First-principles data

crystal & space group & case & theory & remark & result & lab value \\
\hline
NbSe2Br2 & C2/m & +2.4% biaxial strain in the (001) plane & PBE+D3(BJ) & - & maximum distance from Br to its first-shell neighbors 2.792 angstrom; out-of-plane strain ε⊥ for the (001) orientation -1.267 % & - \\
MnFeCo3Ni3 & P-4m2 & under biaxial strain of +2% in the (001) plane & PBE & - & calculated bandgap 0.00 eV & - \\
PdTaNbS6 & Cm & +2.25% uniaxial deformation along [010], cell otherwise fixed & PBE+D3(BJ) & - & average DOS within approximately ±0.2 eV of the Fermi level 0.134 states/eV per atom; strain energy per atom 4.723 meV/atom; σ_uniaxial (tensile > 0) 3.820 GPa & - \\
NiSb2Te4 & - & 2D sheet, in-plane εxx = εyy = +3% & PBE & - & nearest-neighbor distance averaged over all atoms 2.894 angstrom; vertical height h between the lowest and highest atoms 10.16 angstrom; smallest first-neighbour distance of antimony 2.995 angstrom; maximum distance from Sb to its first-shell neighbors 3.217 angstrom & - \\
Ta2NbSi6 & C222 & - & optB88-vdW & - & calculated bandgap 0.00 eV & - \\
YAlN2 & Pm & - & PBEsol & - & electron band mass 0.33 m_e & - \\
Ba2SrHf3O9 & P4/mmm & - & PBE & - & electron band mass 0.49 m_e & - \\
Co2PtNi & Pmmm & - & LDA & - & magnetic moment 1.17 μB per atom & - \\
PbTi2SnO6 & P4/mmm & at a pressure of 1.5 GPa & PBE & - & hole conductivity effective mass (directional harmonic mean) 0.413 m_e & - \\
Y2AlP3 & P-6m2 & - & PBEsol & - & ΔEf -1.03 eV per atom & - \\
Hf3Si3N8 & Pm & - & PBE & doubtful: it includes the strain energy of another functional's geometry & ΔEf -1.06 eV per atom & - \\
B2 AlCo & Pm-3m & - & LDA & - & mean atomic volume 11.0 Å^3/atom & - \\
Fe2CoNi & Pmmm & - & TPSS & - & average DOS within approximately ±0.2 eV of the Fermi level 0.934 states/eV per atom; avg. Fermi velocity vF 3.163 10⁵ m/s; spin polarization ratio near the Fermi energy -55.00 %; maximum spin magnetic moment on a single atom 2.547 Bohr magnetons & - \\
Ag5AuSn2 & Amm2 & on the lattice of Cu5AuSn2 & PW91 & - & average DOS within approximately ±0.2 eV of the Fermi level 0.217 states/eV per atom & - \\
HfNiSi & F-43m & under biaxial strain of +3% in the (001) plane & SevenNet-0 (machine-learned potential) & - & strain energy per atom 19.96 meV/atom; half-trace of the in-plane stress tensor (compression negative) 6.436 GPa & - \\
CaZn2NSb & Pmmm & at a pressure of 4.5 GPa & PBEsol & - & calculated bandgap 0.00 eV & - \\
4H-SnSe2 & P63mc & - & HSE06 & - & calculated lowest direct bandgap 1.129 eV & SnSe2 (P-3m1): smallest direct gap 1.62 eV (optical measurement) \\
wurtzite AlN & - & - & B3LYP & - & calculated lowest direct bandgap 6.145 eV & band gap 6.2 eV (2H, direct) \\
GaBAs2 & P-4m2 & - & r2SCAN+D4 & - & mean atomic volume 17.8 Å^3/atom & - \\
CoPt & Pm-3m & - & EAM (force field) & without LO-TO splitting & maximum zone-center phonon frequency (no LO-TO splitting) 225 cm⁻¹ & - \\
ScTaMo2 & P2/m & under biaxial strain of +2% in the (001) plane & PET-OMAD-S (machine-learned potential) & - & strain energy per atom 9.380 meV/atom; half-trace of the in-plane stress tensor (compression negative) 4.324 GPa & - \\
BaSrCd10 & P6/mmm & - & PET-OMAD-S (machine-learned potential) & - & bulk elastic modulus 47 GPa & - \\
Fe7Co & Cmmm & - & EAM (force field) & - & mean atomic volume 11.6 Å^3/atom & - \\
La2FeAlO6 & R-3 & under biaxial strain of +0.8% in the (0001) plane & PBE & - & magnetic moment 0.50 μB per atom & - \\
MgZnSn2O6 & R3 & - & SevenNet-l3i5 (machine-learned potential) & - & G_VRH 56.55 GPa; Hill Young's modulus EH 149.7 GPa; C11 264.8 GPa; C12 122.9 GPa; C13 79.20 GPa; C33 202.6 GPa & - \\
Fe2Co2PtNi & P4mm & under biaxial strain of +1.2% in the (001) plane & PBE & - & mean atomic volume 12.2 Å^3/atom & - \\
CoNiCu & Cm & uniaxially strained by -2% along [010] & PBEsol & - & a 9.178 angstrom; unit-cell edge length b 2.410 angstrom; lattice constant c 5.970 angstrom; theoretical density 9.435 g/cm³; nearest-neighbor distance averaged over all atoms 2.402 angstrom; smallest first-neighbour distance of cobalt 2.386 angstrom & - \\
purple gold (AuAl2) & - & at a pressure of 4 GPa & LDA & - & average DOS within approximately ±0.2 eV of the Fermi level 0.298 states/eV per atom; avg. Fermi velocity vF 10.93 10⁵ m/s & - \\
KNaFe4As4 & Cmmm & ferromagnetic & PBE & - & average DOS within approximately ±0.2 eV of the Fermi level 0.859 states/eV per atom; spin polarization ratio near the Fermi energy -61.14 %; maximum spin magnetic moment on a single atom 0.939 Bohr magnetons & - \\
Y5Ni2Bi & I4/mcm & +2.4% biaxial strain in (001), no Poisson relaxation & PBEsol & - & nearest-neighbor distance averaged over all atoms 2.934 angstrom; smallest first-neighbour distance of nickel 2.846 angstrom; maximum distance from Ni to its first-shell neighbors 3.055 angstrom & - \\
W2NbMoGe2Si6 & Pm & under biaxial strain of +1% in the (001) plane & PBE & - & average DOS within approximately ±0.4 eV of the Fermi level 0.236 states/eV per atom & - \\
alpha-PbO & P4/nmm & - & rev-vdW-DF2 & - & a 4.033 angstrom; lattice constant c 5.039 angstrom; theoretical density 9.046 g/cm³; nearest-neighbor distance averaged over all atoms 2.341 angstrom; smallest first-neighbour distance of lead 2.341 angstrom; maximum distance from Pb to its first-shell neighbors 2.341 angstrom & a = 3.972 Å (tetragonal (red, litharge)), density 9.334 g/cm³ (litharge, 300 K, X-ray cell volume) \\